## 6H-zinc sulfide, -4.5% uniaxial strain along [0001], other dimensions held
PET-OMAD-S (machine-learned potential) results
total energy per atom referenced to zero strain: 18.07 meV/atom
longitudinal stress in uniaxial tension (+) or compression (−): -6.793 GPa

## Sr2HfSnO6 in I4/m, +1% uniaxial strain along [110]
LDA results
unit-cell parameter c: 8.138 Å
ρ_calc: 7.238 g cm⁻³
nearest-neighbor distance averaged over all atoms: 2.144 Å
shortest bond length from O to its first coordination sphere: 2.032 Å
longest O bond length in the first coordination shell: 2.060 Å
strain averaged over the two transverse directions: -0.204 %

## WSnS3Te in P21/m
r²SCAN+rVV10 results
remark: without LO-TO splitting
highest-frequency Γ mode without LO–TO splitting: 398 cm-1

## SnGeSi2O8 in P1, -0.75% uniaxial strain along [001]
PBEsol results
remark: doubtful
hole effective mass (harmonic mean over directions): 5.211 mₑ

## β-tridymite SiO2 in P63/mmc, -2.4% biaxial strain in the (0001) plane
PBE0@PBE results
calculated lowest direct bandgap: 7.813 eV
measured: unstrained SiO2 (P42/mnm): optical gap 8.75 eV (single crystal, 290 K, optical absorption threshold)

## Si2GeSn in Cm, +3.6% shear strain between [010] and [100]
GFN1-xTB (tight binding) results
remark: doubtful: the cells may differ in a second way, such as a distortion that only some of them made, so their differences needn't come from the stated change
total energy per atom referenced to zero strain: 1.721 meV/atom
shearing stress: 0.806 GPa

## WHfCSi in R3m
PBE results
heat of formation: -0.31 eV/atom

## HfZrN2 in Pmmn
vdW-DF-C09 results
DOS within ~0.2 eV of E_F: 0.234 states/eV per atom